Simulation summary

Calculations on ordered Hf0.5Ti0.5N (P4/mmm) (with +2% equibiaxial strain applied parallel to (001)) with DFT-PBEsol yield an a of 3.158 Å and a c-axis lattice parameter of 4.338 Å. Calculations on BiYbSb (Amm2) with PET-OMat-S (machine-learned potential) yield a wavenumber of the lowest-lying optical phonon at the Brillouin zone centre (negative if imaginary) of 13.56 1/cm. With PBE+D3(BJ), we obtain for the neutral Li interstitial (Li_i) in Mg4Ca2AsN3 (Cm) (50-atom cell, μ_i = μ_i(pure element)) (remark: doubtful: it includes the strain energy of another functional's geometry) an energy of formation of 0.26 eV. With DFT-PBEsol, we obtain for silica (SiO2) (P6322) a volume of 15.3 A^3/atom. Experimentally, SiO2 (P3121) has a volume of 12.62 Å³/atom (diffraction). Calculations on a 2D slab of Ge4S2SeTe (Cm) (1 layer thick) with HSE06@PBE yield an ionization energy of 4.73 eV. Calculations on zirconium monosulfide (ZrS) (P4/nmm) with PW91 yield a density of states N(E) averaged over approximately E_F ± 0.2 eV of 0.648 states/eV per atom. Calculations on CrTiO4(100) (Cmmm) (9.6 Å thin film) with optB88-vdW yield a density of states N(E) averaged over approximately E_F ± 0.2 eV of 0.354 states/eV per atom, a spin polarization P close to the Fermi level of 100 % and a max. atomic spin moment m_s of 2.107 μB. Calculations on SnSi2Ge3(100) (Pmn21) (8.2 Å thick hydrogen-passivated film) with rev-vdW-DF2 (remark: doubtful: it includes the strain energy of another functional's geometry) yield a surface energy referenced to the bulk and molecular H2 of 0.396 J/m².